formula & symmetry & system & measured & method & result \\
\hline
CsCl-type TmCd & - & - & a = 3.645 Å (diffraction) & DFT-PBEsol & cell length a 3.700 Å \\
Sr2Pt3Zn6(10-10) & P-62m & t_film = 6.7 Å & - & DFT-PBEsol & surface energy γ 1.00 J/m2 \\
Y4Rh3Pd & P4/mmm & neutral v_Rh center (site 1 of 3), simulation box of 32 atoms & - & optB88-vdW & density of states N(E) averaged over approximately E_F ± 0.4 eV 0.521 states/eV per atom \\
MnS2O6F2 & P-3 & sheet, 2 layers & - & LDA+U & average electron effective mass 0.64 m0 \\
Li2MnF5 & C2/c & neutral v_Mn center, 32-atom supercell, elemental reference states & - & DFT-PBEsol & E_f 5.34 eV \\
CsIO3 & Pmn21 & (100) surface, 13.1 Å film & - & DFT (r2SCAN) & surface energy γ 0.25 J/m2 \\
InBiS2 & C2/m & (010) surface, 9.3 Å film & - & DFT-PBEsol & WF 4.65 eV \\
La3Pt2NiSn3(10-10) & P-62m & t_film = 13.1 Å & - & HSEsol & WF 2.84 eV \\